| formula | symmetry | case | method | remark | result | measured |
|---|---|---|---|---|---|---|
| AgLa$_{3}$N$_{3}$ | P4/mmm, #123 | - | MACE-MPA-0 (machine-learned potential) | - | isotropic shear modulus μ (Hill approximation) 47.41 GPa; VRH Young's modulus 122.0 GPa; single-crystal elastic constant C11 158.9 GPa; single-crystal elastic constant C12 55.25 GPa; single-crystal elastic constant C13 60.45 GPa; single-crystal elastic constant C33 189.3 GPa | - |
| Cd$_{6}$K$_{3}$Rb$_{3}$AsP$_{5}$ | P31m, #157 | - | SCAN0 | - | calculated band gap E$_{g}$ 1.6 eV | - |
| Ga$_{2}$MgSrBaSb$_{4}$ | Cm, #8 | - | SevenNet-l3i5 (machine-learned potential) | doubtful: it relaxed to a cell whose proportions differ from the given one's by over 8% | isotropic shear modulus μ (Hill approximation) 9.25 GPa; VRH Young's modulus 25.19 GPa; isotropic Poisson ratio (VRH) 0.361; longitudinal sound speed in the polycrystalline material 2.805 km s⁻¹; transverse acoustic velocity v$_{T}$ in polycrystalline form 1.307 km s⁻¹; θ$_{D}$ from the mean sound velocity 141.3 K | - |
| C$_{14}$H$_{18}$Br$_{2}$N$_{2}$Pd | P$\bar{1}$, #2 | pressurized to 2 GPa | rVV10 | doubtful | electron band mass 4.83 m_e | - |
| Sn$_{3}$Au$_{3}$CuAg | P3m1, #156 | +3% equibiaxial strain in (10$\bar{1}$0) | PET-OMat-S (machine-learned potential) | - | volume per atom 22 Å³/atom | - |
| TiSSe$_{4}$O$_{12}$ | P$\bar{1}$, #2 | - | sX-LDA | - | calculated minimum direct band gap 2.674 eV | - |
| Sc$_{2}$O$_{3}$ | R3m, #160 | - | MACE-MPA-0+D3(BJ) (machine-learned potential) | - | formation enthalpy -3.6 eV per atom | Sc2O3 (Ia-3): formation enthalpy -1908 kJ/mol, or -3.956 eV/atom (298 K, Kubaschewski thermochemical tables) |
| ordered MnSe$_{0.2}$Te$_{0.8}$ | I$\bar{4}$m2, #119 | - | TM | not the ground state; doubtful: it includes the strain energy of another functional's geometry | formation enthalpy 0.0 eV per atom | - |
| C$_{5}$H$_{5}$I$_{3}$GaN | P2$_{1}$/c, #14 | - | DFT-LDA | doubtful: it includes the strain energy of another functional's geometry | formation enthalpy -0.3 eV per atom | - |
| Mn$_{2}$Co$_{3}$Fe$_{3}$ | Fmmm, #69 | - | SevenNet-l3i5 (machine-learned potential) | - | isotropic shear modulus μ (Hill approximation) 85.00 GPa; VRH Young's modulus 214.5 GPa; isotropic Poisson ratio (VRH) 0.262; longitudinal sound speed in the polycrystalline material 5.521 km s⁻¹; transverse acoustic velocity v$_{T}$ in polycrystalline form 3.138 km s⁻¹; θ$_{D}$ from the mean sound velocity 468.1 K | - |
| YScAu2Cd2 | P4/mmm | +3% biaxial strain in the (110) plane | r2SCAN meta-GGA | - | a 3.703 Å; cell parameter along the c axis 9.549 Å; D$_{calc}$ 9.557 g/cm³; nearest-neighbor distance averaged over all atoms 2.981 Å; shortest Au–neighbor distance in the first coordination shell 2.954 Å; longest center-to-vertex distance in the Au coordination polyhedron 3.703 Å | - |
| Al$_{4}$Rh$_{4}$Ir$_{4}$CdSc$_{3}$ | P$\bar{4}$3m, #215 | - | SOGGA | - | formation enthalpy -0.9 eV per atom | - |